Computed values

Compound & Space group & System & expt. & Theory & Remark & Result \\
\hline
orthorhombic Ba$_{2}$O$_{9}$SrTi$_{3}$ & Amm2 & - & - & SevenNet-0 (machine-learned potential) & - & lowest optical phonon at the zone centre (negative if imaginary) 63.06 cm⁻¹ \\
Fe2PtPd & P4/mmm & - & - & optB88-vdW & - & net magnetic moment 1.67 μB per atom \\
berlinite (AlO$_{4}$P) & - & +0.8% biaxial strain in the (0001) plane & unstrained AlO4P (P3121): volume 12.89 Å³/atom (diffraction) & GGA-PBEsol & - & volume 13.4 Å³ per atom \\
wurtzite CuCl & P63mc & +0.8% uniaxial strain along [1-100] & - & GFN1-xTB (tight binding) & - & lowest optical phonon at the zone centre (negative if imaginary) 50.68 cm⁻¹ \\
trigonal AlInSb$_{2}$ & P3m1 & on the lattice of GaAlSb2 & - & GGA-PBEsol & - & mean distance to the nearest neighbour 2.635 Å; mean distance from the In site to its 4 nearest neighbours 2.702 Å \\
cubic GePb & F$\bar{4}$3m & +2.25% biaxial strain in the (110) plane, other dimensions held & - & revPBE & - & density of states within about 0.2 eV of the Fermi level 0.219 states/eV per atom; mean Fermi velocity 7.471 10⁵ m/s \\
pyrite PdSe$_{2}$ & - & at 3 GPa & - & GGA-PBEsol & doubtful & mean distance to the nearest neighbour 2.487 Å \\
monoclinic Al$_{3}$O$_{6}$Sc & Cm & - & - & GGA-PBEsol & - & volume 9.6 Å³ per atom \\